Cd$_4$Se$_2$STe (Pm); LDA; volume: 28.1 Å³ per atom
ordered Cd$_{0.5}$Zn$_{0.5}$O (P3m1); MACE-MPA-0+D3(BJ) (machine-learned potential); volume: 14.2 Å³ per atom
SnPb$_4$SeS$_4$ (Imm2); PBE; volume: 27.2 Å³ per atom
ZnSe; Stillinger-Weber (force field); volume: 22.8 Å³ per atom; vs experiment: volume 22.55 Å³/atom (diffraction)